Simulation summary

AlNb2C MAX phase; PBE0; aggregate shear modulus 131 GPa; aggregate Young's modulus 316 GPa; aggregate Poisson's ratio 0.208; elastic stiffness c11 337 GPa; elastic stiffness c12 85.9 GPa; elastic stiffness c13 113 GPa; vs lab value: shear modulus = 117 GPa, Young's modulus = 286 GPa (polycrystal, ultrasonic speeds of sound), Poisson's ratio = 0.21 (polycrystal, ultrasonic speeds of sound)
chromium(II) orthosilicate [Fddd, No. 70]; PBE0; V/N 11 Å³ per atom; vs lab value: volume = 10.89 Å³/atom (diffraction)
KTP-type thallium titanyl phosphate; revPBE+D3 (remark: D3 may have made this false; of the electrons alone, at long wavelengths); index of refraction 2.11; birefringence δ 0.0764
fcc Ir [Fm-3m]; SCAN; lattice parameter a 3.813 angstrom; vs lab value: a = 3.839 Å (293 K)
epsilon-iron monosilicide [P213, No. 198]; PET-OMATPES (a learned potential that was trained on r²SCAN), at its own relaxed structure and not DFT's; V/N 11 Å³ per atom
titanium tin carbide MAX phase; r²SCAN+D4; lattice parameter a 3.155 angstrom; c-axis lattice parameter 13.700 angstrom; vs lab value: a = 3.16, c = 13.67 Å (MAX phase)
cubanite (CuFe2S3) [Pnma]; RPBE; local spin moment on Fe 2.94 Bohr magnetons; vs lab value: ordered moment = 3.2 μB (for Fe, roughly)
alpha-lithia, at the r²SCAN equilibrium geometry; HSE06; calculated band gap 6.6 eV; vs lab value: band gap = 8.0 eV (single crystal)
wolframite-type MgWO4 [P2/c]; LDA (remark: without LO-TO splitting); top zone-centre optical mode 919 cm⁻¹; vs lab value: highest zone-centre phonon = 917 cm⁻¹ (Raman spectroscopy)
thallium(I) selenate [Pnma, No. 62]; r²SCANh, Reuss's bound, as under hydrostatic pressure; bulk modulus B_0 22 GPa
lanthanum oxysulfate [C2/c, No. 15]; LAK; longitudinal wave velocity v_l 5.59 km/s; shear-wave speed 2.79 km/s; θ_Debye 384 K; vs lab value: Debye temperature = 360 K (powder, calorimetric, common value for Y, La, Eu compounds, ±50 K)
fcc copper; HSE06+D3; aggregate shear modulus 61.6 GPa; aggregate Young's modulus 164 GPa; aggregate Poisson's ratio 0.330; elastic stiffness c11 197 GPa; elastic stiffness c12 142 GPa; elastic stiffness c13 142 GPa; vs lab value: shear modulus = 45.5 GPa (polycrystal, 293 K), Young's modulus = 120 GPa (fcc), Poisson's ratio = 0.343 (annealed), C11 = 168 GPa (single crystal, 300 K), C12 = 122 GPa (fcc)